ZnMoO4 (space group C2/c) was studied in DFT-HSE06, where its calculated band gap equals 4.08 eV. Experiment gives ZnMoO4 (P2/c) a band gap of 3.17 eV (powder, diffuse reflectance). Ag$_{2}$TaF$_{8}$ (silver tantalum fluoride) (space group C2/m) was studied in r2SCAN+rVV10, where its shortest Ta–F bond length equals 1.90 Å and its shortest Ag–F bond length equals 2.22 Å. Cu4In (space group Imma) was studied in DFT-r2SCAN, where its R at λ = 450 nm equals 51 %, its R at λ = 550 nm equals 61 %, its R at λ = 633 nm equals 72 % and its R at λ = 650 nm equals 76 %. CePt3Be2 (space group P6/mmm) was studied in DFT-r2SCAN, where its mean Bader effective charge Q$_{B}$ of Ce equals 1.67 e, its mean Bader effective charge Q$_{B}$ of Pt equals -1.60 e and its mean Bader effective charge Q$_{B}$ of Be equals 1.56 e. La$_{2}$MgPd$_{4}$Ge$_{3}$ (lanthanum magnesium palladium germanide) (space group P$\bar{4}$m2) was studied in DFT-r2SCAN, where its reflectance trough wavelength equals 400 nm and its reflectance at the dip equals 36 %. YHf2Ga9 (space group P4/mmm) was studied in DFT-r2SCAN, where its E$_{form}$ equals -0.43 eV per atom. Within DFT-r2SCAN, PaPuO4 (space group R-3m) is found to have a convex hull distance ΔE$_{hull}$ of 0.0 meV atom⁻¹, a cohesive energy of the solid of 7.37 eV per atom, a volumetric mass density of 10.99 g/cm^3 and a ΔH$_{f}$ (incl. SOC) of -3.870 eV per atom. Within DFT-r2SCAN, TiAuZn6 (space group P4/mmm) is found to have a Ti 3d projected DOS at the Fermi level (states/eV per Ti atom) of 1.43, an Au 5d projected DOS at the Fermi level (states/eV per Au atom) of 0.061 and a Zn 3d projected DOS at the Fermi level (states/eV per Zn atom) of 0.009. Ni6PtGa (space group P-6m2) was studied in DFT-r2SCAN, where its net magnetization equals 0.47 μB/atom. the Hf-Ir-Pt compound Hf$_{2}$IrPt$_{5}$ (space group Pbam) was studied in DFT-r2SCAN, where its ħω_p equals 3.23 eV, its √⟨v_F²⟩ equals 3.96 ×10⁵ m/s, its ρ$_{0λ}$ product equals 22.3 ×10⁻¹⁶ Ω m², its minimum plasma energy ħω_p equals 2.99 eV, its Drude plasma energy (maximum over directions) equals 3.52 eV and its resistivity–mean free path product along the best axis equals 18.2 ×10⁻¹⁶ Ω m². Within DFT-r2SCAN, Al$_{3}$Ir$_{2}$NiZr$_{2}$Hf (space group Amm2) is found to have a C$_{abs}$/V of a small sphere in water (400–700 nm) of 12 μm²/μm³ and a C$_{abs}$/V of a small sphere in water (700–1350 nm) of 4.3 μm²/μm³. Within DFT-r2SCAN, YNiRu$_{2}$B (yttrium nickel ruthenium boride) (space group P4/mmm) is found to have an yttrium 4d occupation number per atom of 2.1, a normalized first moment of the occupied Y 4d projected density of states about E$_{F}$ of -2.28 eV, a nickel 3d occupation number per atom of 8.8, a normalized first moment of the occupied Ni 3d projected density of states about E$_{F}$ of -2.02 eV, a ruthenium 4d occupation number per atom of 7.3 and a normalized first moment of the occupied Ru 4d projected density of states about E$_{F}$ of -2.16 eV.